{"compound": "WC-type VN", "method": "RPA@r2SCAN", "remark": "doubtful: it includes the strain energy of another functional's geometry", "formation energy [eV per atom]": -1.17, "measured": "VN (Fm-3m): formation enthalpy = -217.1 kJ/mol, or -1.125 eV/atom (combustion calorimetry)"}
{"compound": "Sn3Ge5", "space_group": "No. 38", "method": "HSE06 hybrid DFT", "formation energy [eV per atom]": 0.07}
{"compound": "Zr2Co2BiSb", "space_group": "No. 115", "system": "superlattice with a 1 + 1 repeat", "method": "r2SCAN meta-GGA", "formation energy [eV per atom]": -0.60}
{"compound": "Al2Ga2NAs3", "space_group": "No. 25", "method": "r2SCAN meta-GGA", "formation energy [eV per atom]": -0.45}
{"compound": "CrVO4-type AlPO4", "method": "DFT-LDA", "remark": "doubtful: it includes the strain energy of another functional's geometry", "formation energy [eV per atom]": -2.99, "measured": "AlPO4 (phase not stated): formation enthalpy = -1733.8 kJ/mol (single crystal, 298 K)"}
{"compound": "BaPbCdO2Br2", "space_group": "No. 8", "method": "SevenNet-l3i5 (machine-learned potential)", "formation energy [eV per atom]": -1.62}
{"compound": "LaAgIn5", "space_group": "No. 123", "method": "DFT-LDA", "formation energy [eV per atom]": -0.34}
{"compound": "W2MoPt", "space_group": "P4/mmm", "method": "DFT (PBEsol)", "formation energy [eV per atom]": -0.06}
{"compound": "wurtzite CdO", "space_group": "No. 186", "system": "input structure: wurtzite (B4)", "method": "SevenNet-0 (machine-learned potential)", "formation energy [eV per atom]": -1.03, "measured": "CdO (monteponite, Fm-3m): formation enthalpy = -258.2 kJ/mol"}
{"compound": "AuMgBi", "space_group": "P3m1", "method": "PET-OMat-S (machine-learned potential)", "formation energy [eV per atom]": -0.17}
{"compound": "BaCaAuSb", "space_group": "No. 216", "method": "TM", "formation energy [eV per atom]": -0.83}
{"compound": "Pb2HgSnSe4", "space_group": "P2/m", "method": "rev-vdW-DF2", "remark": "doubtful: it includes the strain energy of another functional's geometry", "formation energy [eV per atom]": -0.40}
{"compound": "Hf2MoRu", "space_group": "No. 123", "method": "vdW-DF-cx", "formation energy [eV per atom]": -0.38}
{"compound": "SrCaAuSb", "space_group": "No. 216", "method": "DFT-LDA", "formation energy [eV per atom]": -0.94}
{"compound": "Cd4Zn2S3Se3", "space_group": "P3m1", "method": "DFT-LDA", "formation energy [eV per atom]": -0.63}
{"compound": "ZrMoGe2Sb2", "space_group": "No. 99", "method": "rSCAN", "formation energy [eV per atom]": -0.34}
{"compound": "KInS3", "space_group": "Cmc21", "method": "DFT-LDA", "formation energy [eV per atom]": -0.57}
{"compound": "CsKRb2Te2", "space_group": "No. 164", "method": "PET-OMAD-S (machine-learned potential)", "formation energy [eV per atom]": -0.96}
{"compound": "Ga4AlAs5", "space_group": "No. 119", "method": "HSE06 hybrid DFT", "formation energy [eV per atom]": -0.50}
{"compound": "MgHgS2", "space_group": "No. 166", "method": "PET-MAD-S 1.6+D3(BJ) (machine-learned potential)", "formation energy [eV per atom]": -0.97}
{"compound": "GdCuMnGe2", "space_group": "No. 119", "method": "r2SCAN meta-GGA", "formation energy [eV per atom]": -0.56}
{"compound": "V3Zn", "space_group": "No. 223", "method": "HSE06 hybrid DFT", "formation energy [eV per atom]": 0.07}
{"compound": "FeCo5", "space_group": "P-62m", "method": "RPA@PBEsol", "remark": "doubtful: it includes the strain energy of another functional's geometry", "formation energy [eV per atom]": 0.02}
{"compound": "HfCuSn", "space_group": "No. 129", "method": "AM05", "formation energy [eV per atom]": -0.25}
{"compound": "InAl3As2P2", "space_group": "No. 156", "method": "DFT (PBEsol)", "formation energy [eV per atom]": -0.41}
{"compound": "RbNaZn2Bi2", "space_group": "No. 164", "method": "PET-OMat-S (machine-learned potential)", "formation energy [eV per atom]": -0.21}
{"compound": "PdAu4Sn", "space_group": "No. 12", "method": "SevenNet-l3i5 (machine-learned potential)", "formation energy [eV per atom]": -0.12}
{"compound": "Ti6TaAlC4", "space_group": "No. 187", "method": "HSE06 hybrid DFT", "formation energy [eV per atom]": -0.82}
{"compound": "Ta3C2", "space_group": "No. 127", "method": "mBEEF", "formation energy [eV per atom]": -0.12}
{"compound": "K2CaSnGeS4", "space_group": "No. 8", "method": "r2SCAN meta-GGA", "formation energy [eV per atom]": -1.23}
{"compound": "K2AuBrCl3", "space_group": "No. 38", "method": "MACE-MPA-0 (machine-learned potential)", "formation energy [eV per atom]": -1.35}
{"compound": "Rb4SeTe", "space_group": "No. 166", "method": "DFT-LDA", "remark": "doubtful: it includes the strain energy of another functional's geometry", "formation energy [eV per atom]": -1.04}